ZnFeCr₄O₈ (space group #22)
functional: r²SCAN+U
remark: the magnetic order is undecided
largest atomic moment: 3.32 μB
magnetisation: 0.00 T

Y₂CuSi (space group #160)
functional: r²SCAN+rVV10
largest atomic moment: 0.11 μB
magnetisation: 0.01 T
size of the spin polarisation at Fermi level: 4 %
lead of parallel spins over the best other order: 29 meV per magnetic atom

CoIr₂B₂ (space group #166)
functional: r2SCAN meta-GGA
largest atomic moment: 1.19 μB
magnetisation: 0.26 T
size of the spin polarisation at Fermi level: 37 %
lead of parallel spins over the best other order: 27.6 meV per magnetic atom

CuFe₂O₄ (space group #91)
functional: r2SCAN meta-GGA
largest atomic moment: 3.74 μB
magnetisation: 0.16 T
lead of parallel spins over the best other order: -225 meV per magnetic atom
observed: CuFe2O4 (tetragonal spinel, I41/amd): saturation magnetisation = 0.167 T

Ba₂CeYTi₂N₆ (space group #9)
functional: r2SCAN meta-GGA
remark: the magnetic order is undecided
largest atomic moment: 0.91 μB
magnetisation: 0.06 T
lead of parallel spins over the best other order: 0.0 meV per magnetic atom

LuY₄Co₄Al₃ (space group #6)
functional: r2SCAN meta-GGA
largest atomic moment: 1.38 μB
magnetisation: 0.01 T
size of the spin polarisation at Fermi level: 5 %

MnAlSi (space group P4/nmm)
functional: r2SCAN meta-GGA
largest atomic moment: 2.20 μB
magnetisation: 0.59 T
size of the spin polarisation at Fermi level: 25 %
lead of parallel spins over the best other order: 20 meV per magnetic atom

BaLa₁₁ (space group #164)
functional: r²SCAN+rVV10
remark: the magnetic order is undecided
largest atomic moment: 0.21 μB
magnetisation: 0.01 T
size of the spin polarisation at Fermi level: 8 %
lead of parallel spins over the best other order: 3 meV per magnetic atom

NbMnSi (space group Pnma)
functional: r2SCAN meta-GGA
largest atomic moment: 2.39 μB
magnetisation: 0.58 T
size of the spin polarisation at Fermi level: 27 %
lead of parallel spins over the best other order: 41 meV per magnetic atom

TlHf₃V₈O₂₄ (space group #1)
functional: HSE06 hybrid DFT
largest atomic moment: 0.72 μB
magnetisation: 0.11 T

V₅MoNi₂ (space group #115)
functional: r2SCAN meta-GGA
largest atomic moment: 0.36 μB
magnetisation: 0.18 T
size of the spin polarisation at Fermi level: 47 %
lead of parallel spins over the best other order: 4.9 meV per magnetic atom

Ti₉Ta₃Pd₁₆ (space group #123)
functional: r2SCAN meta-GGA
largest atomic moment: 1.00 μB
magnetisation: 0.00 T
size of the spin polarisation at Fermi level: 0.00 %
lead of parallel spins over the best other order: -70.8 meV per magnetic atom

Fe₃Co₄Zn (space group #166)
functional: r2SCAN meta-GGA
largest atomic moment: 2.98 μB
magnetisation: 1.88 T
size of the spin polarisation at Fermi level: 38 %
lead of parallel spins over the best other order: 65 meV per magnetic atom

CaLa₃Ni₄ (space group #156)
functional: r2SCAN meta-GGA
remark: the magnetic order is undecided
largest atomic moment: 0.29 μB
magnetisation: 0.03 T
size of the spin polarisation at Fermi level: 0.00 %
lead of parallel spins over the best other order: 0.0 meV per magnetic atom

MoO₂ (space group #141)
functional: r²SCAN+U
largest atomic moment: 1.25 μB
magnetisation: 0.60 T
size of the spin polarisation at Fermi level: 100 %
lead of parallel spins over the best other order: 50 meV per magnetic atom

Ti₂FeSi₂ (space group #12)
functional: r2SCAN meta-GGA
largest atomic moment: 1.06 μB
magnetisation: 0.00 T
size of the spin polarisation at Fermi level: 0.00 %
lead of parallel spins over the best other order: -19 meV per magnetic atom

Nb₅NiGe₃ (space group #193)
functional: r2SCAN meta-GGA
remark: the magnetic order is undecided
largest atomic moment: 0.41 μB
magnetisation: 0.05 T
size of the spin polarisation at Fermi level: 10 %
lead of parallel spins over the best other order: 1 meV per magnetic atom

Ga₂₃TaB₈N₃₂ (space group #1)
functional: HSE06 hybrid DFT
largest atomic moment: 0.59 μB
magnetisation: 0.03 T

LaCo2Al3 (space group Cmcm)
functional: r2SCAN meta-GGA
largest atomic moment: 1.26 μB
magnetisation: 0.00 T
size of the spin polarisation at Fermi level: 0.00 %
lead of parallel spins over the best other order: -21 meV per magnetic atom

Ni₄Mn₄Ti₇TaO₂₄ (space group #146)
functional: r2SCAN meta-GGA
remark: the magnetic order is undecided
largest atomic moment: 4.04 μB
magnetisation: 0.08 T
size of the spin polarisation at Fermi level: 100 %
lead of parallel spins over the best other order: -3 meV per magnetic atom

La4CuAl3O12 (space group P21/c)
functional: r2SCAN meta-GGA
largest atomic moment: 0.82 μB
magnetisation: 0.00 T
lead of parallel spins over the best other order: -167 meV per magnetic atom

Ba₂IrO₄ (space group #139)
functional: r2SCAN meta-GGA
remark: the magnetic order is undecided
largest atomic moment: 0.40 μB
magnetisation: 0.09 T
size of the spin polarisation at Fermi level: 33 %
lead of parallel spins over the best other order: 0.0 meV per magnetic atom
observed: ordered moment = 0.34 μB (for Ir, muon spin rotation)

KFeGe₃O₈ (space group #2)
functional: r²SCAN+U
largest atomic moment: 3.82 μB
magnetisation: 0.00 T
lead of parallel spins over the best other order: -7 meV per magnetic atom

Sc17Co15 (space group Fm-3m)
functional: r2SCAN meta-GGA
largest atomic moment: 1.19 μB
magnetisation: 0.07 T
size of the spin polarisation at Fermi level: 9 %